Simulation summary

crystal & symmetry & case & method & remark & result & experiment \\
\hline
In$_3$Ga$_2$P$_2$Bi$_3$ & R3m & - & PET-OMat-S (machine-learned potential) & - & formation energy from the elements 0.03 eV atom⁻¹ & - \\
InSeCl$_7$ & P1 & pressure: 3 GPa & DFT (LDA) & - & theoretical minimum direct energy gap 2.779 eV & - \\
CoPd5Si3 & I-4m2 & - & hybrid DFT (HSE06) & - & volume per atom 14.5 A^3/atom & - \\
La2Ni3Pd4 & Fmmm & - & hybrid DFT (HSE06) & - & theoretical band gap 0.00 eV & - \\
TiNi$_4$Ga$_3$ & I4/mmm & - & DFT (r2SCAN) & - & formation energy from the elements -0.47 eV atom⁻¹ & - \\
Mn2Ir5Rh5 & Pmmm & +3% shear strain between [010] and [100] & DFT (r2SCAN) & - & net magnetic moment μ 0.36 μB/atom & - \\
Ga$_4$AlAs$_5$ & I-4 & (001) plane strained biaxially by +1.5% & DFT (r2SCAN) & - & strain component in the direction normal to (001) -1.327 % & - \\
TiCr2Pd9 & P4/mmm & - & MACE-MPA-0 (machine-learned potential) & - & elastic tensor component C$_{44}$ 96.76 GPa; isotropic Poisson ratio (VRH) 0.295; speed of sound (longitudinal, polycrystalline) 5.075 km/s; transverse wave speed c$_T$ in a polycrystalline solid 2.736 km/s; Θ$_D$ (elastic) 367.1 K & - \\
CuGe & P2$_1$3 & - & hybrid DFT (HSE06) & - & density of states within about 0.2 eV of the Fermi energy 0.240 states/eV per atom & - \\
Cu2ZnGeSe4 & Fmm2 & - & PET-MAD-S 1.6 (machine-learned potential) & - & volume per atom 21.8 A^3/atom & Cu2ZnGeSe4 (I-42m): volume = 21.73 Å³/atom (diffraction) \\
Ca3Nb2O8 & R-3m & - & SG4 & - & electron effective mass m* 0.47 m0 & - \\
GaIn$_3$N$_2$Sb$_2$ & Pm & +2.4% [001] uniaxial strain, lateral dimensions fixed & DFT (r2SCAN) & doubtful & energy difference ΔE with respect to the unstrained lattice 2.003 meV/atom & - \\
Mn$_4$Pt$_5$ & I4/mmm & - & DFT-PBEsol & - & density of states within about 0.2 eV of the Fermi energy 0.802 states/eV per atom; spin polarisation near the Fermi level 13.58 %; maximum spin magnetic moment on a single atom 3.594 μB & - \\
KVCl$_6$ & F-43m & -1% uniaxial strain parallel to [111] & RS-DDH & - & theoretical minimum direct energy gap 2.752 eV & - \\
Pb$_5$Sn$_2$S$_7$ & Immm & - & PET-MAD-S 1.6 (machine-learned potential) & - & formation energy from the elements -0.62 eV atom⁻¹ & - \\
Ta$_2$CrS$_6$ & P-31m & - & r2SCAN+D3(BJ) & - & formation energy from the elements -1.17 eV atom⁻¹ & - \\
C$_8$H$_{10}$BrNO & P-1 & - & r2SCAN+D3(BJ) & - & formation energy from the elements -0.28 eV atom⁻¹ & - \\
MoCoGaC & P63mc & - & DFT (r2SCAN) & - & formation energy from the elements -0.06 eV atom⁻¹ & - \\
Al$_4$NAs$_3$ & Amm2 & - & DFT (r2SCAN) & - & volume per atom 19.2 A^3/atom & - \\
Ba$_3$IrO$_6$ & C2/m & (010) plane strained biaxially by +2.4% & DFT-PBEsol & doubtful: two programs disagree under PBEsol & net magnetic moment μ 0.30 μB/atom & - \\
C$_8$H$_4$N$_2$S$_2$ & P2$_1$/c & - & r2SCAN+D4 & - & reciprocal of the direction-averaged inverse hole effective mass 2.624 m0 & - \\
ZnN$_6$ & C2 & - & vdW-DF2 & doubtful & electron effective mass m* 1.50 m0 & - \\
BeAs$_2$ & C2/c & (001) plane strained biaxially by -1.6% & hybrid DFT (HSE06) & - & theoretical minimum direct energy gap 1.057 eV; reciprocal of the direction-averaged inverse hole effective mass 0.216 m0; energy difference ΔE with respect to the unstrained lattice 4.921 meV/atom; average in-plane stress (σ$_{xx}$ + σ$_{yy}$)/2 (tensile > 0) -2.616 GPa & - \\
Ag$_2$SrO$_2$ & P-3m1 & - & DFT (r2SCAN) & - & density of states within about 0.2 eV of the Fermi energy 0.402 states/eV per atom; G$_H$ 30.68 GPa; VRH Young's modulus 83.10 GPa; elastic tensor component C$_{11}$ 137.6 GPa; elastic tensor component C$_{12}$ 65.64 GPa; elastic tensor component C$_{13}$ 84.67 GPa & - \\